{"compound": "AlGaO3", "space_group": "C2/c", "system": "(001) biaxial strain, ε = +1.6%", "method": "DFT-HSE06", "calculated band-gap energy [eV]": 4.74, "measured": "AlGaO3 (alloy, R-3c): band gap 6.45 eV (film, XPS energy-loss onset)"}